MACE-MPA-0 (machine-learned potential) predicts that Ti<sub>3</sub>VCN [Imm2] has a volume per atom of 12.5 Å^3/atom.

GGA-PBEsol predicts that Be<sub>4</sub>Te<sub>3</sub>O [P-43m] has a volume per atom of 17.3 Å^3/atom.

HSEsol predicts that Ag<sub>2</sub>GeTe<sub>2</sub>Se [Cmc2<sub>1</sub>] has a calculated band gap of 0.61 eV.

PET-OMAD-S (machine-learned potential) predicts that Sc<sub>4</sub>TiVNi<sub>6</sub> intermetallic [C2/m] (at 5 GPa) has a lowest q = 0 optical phonon frequency ν<sub>opt</sub> (minus sign if imaginary) of 54.82 cm-1.

optPBE-vdW gives In6NP4As [P3m1] an E<sub>form</sub> of -0.09 eV atom⁻¹.

PET-MAD-S 1.6 (machine-learned potential) gives Cu<sub>2</sub>InScSe<sub>3</sub>S [P1] a volume per atom of 23.4 Å^3/atom.

BEEF-vdW predicts that Pb<sub>2</sub>GeSiO<sub>8</sub> [C2/m] has an E<sub>form</sub> of -1.34 eV atom⁻¹.

r²SCAN predicts that HfWS2Se2 [C2/m] (remark: doubtful: it includes the strain energy of another functional's geometry) has an E<sub>form</sub> of -0.99 eV atom⁻¹.

DD-RSH-CAM+SOC gives K<sub>2</sub>Li<sub>3</sub>I<sub>5</sub> (potassium lithium iodide) [C2/m] ([001], [010] shear strain component = +1.8%) a calculated band gap of 5.82 eV.

rev-vdW-DF2 gives V<sub>2</sub>Pd<sub>5</sub>Pt intermetallic [I4/mmm] a N(E) within ~0.4 eV of E<sub>F</sub> of 1.058 states/eV per atom, a spin polarization near the Fermi level of 71.81 % and a maximum local spin moment of 1.300 μB.

GGA-PBEsol predicts that HfMnRuRh [F-43m] has an E<sub>form</sub> of -0.40 eV atom⁻¹.

r2SCAN+D3(BJ) predicts that SrS<sub>3</sub> (strontium sulfide) [Aea2] has a volume per atom of 24.5 Å^3/atom.

HSE predicts that TaPt<sub>8</sub> intermetallic [I4/mmm] has a volume per atom of 15.3 Å^3/atom.

GGA-PBEsol predicts that Ag2CdSnSe4 [I-42m] has a volume per atom of 27.2 Å^3/atom.

SOGGA gives β-PbO<sub>2</sub> [P4<sub>2</sub>/mnm] (remark: without LO-TO splitting) a highest Γ-point phonon frequency of 620 cm-1. When PbO2 (P42/mnm) is measured, the highest zone-centre phonon is 653 cm⁻¹ (Raman).

HSE predicts that MgIrPtZn intermetallic [F-43m] has a N(E) within ~0.2 eV of E<sub>F</sub> of 0.222 states/eV per atom and a mean magnitude of the group velocity on the Fermi surface of 11.21 10⁵ m/s.

r2SCAN+rVV10 gives Na2Rb2SSe [P4mm] (remark: doubtful) a harmonic average of the effective mass of holes over crystal directions of 1.498 mₑ.

GGA-PBEsol predicts that Sn<sub>7</sub>STe<sub>6</sub> [R-3m] has an elastic tensor component C<sub>44</sub> of 50.00 GPa, a ν (Hill average) of 0.248, a v<sub>L</sub> (polycrystal) of 3.683 km/s, a transverse elastic wave velocity in the polycrystal of 2.131 km/s and a θ<sub>D</sub> from elastic constants of 227.0 K.

GGA-PBEsol gives ScY<sub>2</sub>AlN<sub>4</sub> (scandium yttrium aluminum nitride) [P2/m] a volume per atom of 12.1 Å^3/atom.

PET-MAD-S 1.6 (machine-learned potential) predicts that Ca<sub>2</sub>CdZnSe<sub>2</sub>S<sub>2</sub> [C2] has an E<sub>form</sub> of -1.43 eV atom⁻¹.

GGA-PBEsol predicts that TaMo<sub>2</sub>AlB<sub>8</sub> (tantalum molybdenum aluminum boride) [P6/mmm] has a bulk modulus B<sub>0</sub> of 266 GPa.

GW (G0W0 from PBEsol) predicts that Sc<sub>3</sub>GaAl<sub>2</sub>N<sub>6</sub> (scandium gallium aluminum nitride) [P3m1] has a calculated band gap of 4.16 eV.

r²SCAN gives InAlN2 [R3m] (-0.8% biaxial strain in the (10-10) plane) a lowest q = 0 optical phonon frequency ν<sub>opt</sub> (minus sign if imaginary) of 144.1 cm-1, a mean phonon thermal conductivity κ<sub>ph</sub> at a temperature of 300 K of 86.17 W/(m·K), a basal-plane (⊥ c) lattice thermal conductivity at T = 300 K of 94.76 W/(m·K), a lattice thermal conductivity in the c direction at 300 K of 68.99 W/(m·K) and a κ<sub>l</sub>,avg (300 K, no isotope scattering) of 87.21 W/(m·K).

r2SCAN+D3(BJ) gives La<sub>2</sub>H<sub>2</sub>ClI<sub>3</sub> [P3m1] (remark: without LO-TO splitting) a highest Γ-point phonon frequency of 933 cm-1.